First-principles data

Calculations on Pt (Fm-3m) with r2SCAN+rVV10 yield a spin moment of Pt of 0.00 μB.
In experiments on PtSc (Pm-3m), the volume is 17.45 Å³/atom (diffraction). With PBEsol, we obtain for CsCl-type PtSc a volume of 17.3 Å³ per atom.
In the lab, Bi2S3 (Pnma) shows a band gap of 1.3 eV (direct). Calculations on bismuthinite (Bi2S3) (Pnma) with LAK yield a calculated band gap of 1.97 eV.
In experiments on YS (Fm-3m), the volume is 20.65 Å³/atom (diffraction). With optB86b-vdW, we obtain for B1 YS a volume of 20.8 Å³ per atom.
In the lab, Al2Ca3Si3O12 (Ia-3d) shows a shear modulus of 108.9 GPa (cubic garnet, single crystal, Brillouin spectroscopy), a Poisson's ratio of 0.24 (grossular), a C11 of 322 GPa (295 K, Brillouin scattering) and a C12 of 91 GPa (295 K, Brillouin scattering). Calculations on cubic Al2Ca3Si3O12 (Ia-3d, cubic) with LDA yield an isotropic shear modulus of 108 GPa, an isotropic Young's modulus of 270 GPa, an isotropic Poisson's ratio of 0.246, an elastic constant C11 of 333 GPa, an elastic constant C12 of 98.6 GPa and an elastic constant C13 of 98.6 GPa.
With HSE06+D3, we obtain for YBCO-124 (Ba2YCu4O8) an isotropic shear modulus of 40.7 GPa, an isotropic Young's modulus of 110 GPa, an isotropic Poisson's ratio of 0.352, an elastic constant C11 of 300 GPa, an elastic constant C12 of 73.1 GPa and an elastic constant C13 of 110 GPa.
When Cs2NaFeCl6 (Fm-3m) is measured, the volume is 27.64 Å³/atom (300 K, diffraction). With rev-vdW-DF2, we obtain for double perovskite Cs2NaFeCl6 (Fm-3m) a volume of 27.3 Å³ per atom.
With vdW-DF2, we obtain for Al5Er3O12 garnet (remark: 4f levels left out) a calculated band gap of 4.75 eV.